Computed values

HSE06 run on S2 Zr1 [Pca21] finished: calculated smallest direct gap = 2.027 eV
LDA run on hexagonal diamond Si [P63/mmc] finished: calculated smallest direct gap = 1.079 eV; vs observed: Si (phase not stated): smallest direct gap 3.4 eV (4 K)
HSE06@PBE run on Bi1 Na1 O2 [P63/mmc] finished: calculated smallest direct gap = 2.771 eV
PBE0 run on Cd1 I4 Mg1, ultrathin sheet finished: calculated smallest direct gap = 4.303 eV
HSE06@PBE run on Al1 N1 [P63/mmc] finished: calculated smallest direct gap = 3.831 eV; vs observed: Al1 N1 (F-43m): smallest direct gap 5.93 eV (film, spectroscopic ellipsometry)
PBE run on Ge2 Sb2 Se2 Te3 [Cm], (001) biaxial strain, ε = +1.5% (remark: doubtful: the gap is so narrow that the bands may be crossed or inverted) finished: calculated smallest direct gap = 0.254 eV
PBEsol run on Ge1 Li4 O4 [Cmcm] finished: calculated smallest direct gap = 4.218 eV
HSE03 run on Al1 La2 O6 Sc1 [P4/mmm] finished: calculated smallest direct gap = 4.121 eV